| Compound | Space group | System | Theory | Result | lab value |
|---|---|---|---|---|---|
| InScAlN3 | P3m1 | Zn substituting for Al, 1 in 4 | r²SCAN | lattice constant a 3.151 Å; cell parameter along the c axis 7.642 Å; average distance from the dopant site to its 6 nearest neighbors 2.213 Å; relative variation of the volume per atom 1.365 % | - |
| SnSiGe2O8 | P2 | - | GGA-PBEsol | formation energy per atom -2.0 eV/atom | - |
| alpha-cobalt | - | (0001) face, 10.1 Å film | GGA-PBE | workfunction 4.9 eV | work function 5.1 eV (hcp, (0001) face, 300 K, photoemission) |
| titanium monocarbide | P6_3/mmc | neutral carbon-site vacancy, 32-atom cell | r²SCAN | DOS near EF (about ±0.4 eV) 0.200 states/eV per atom | - |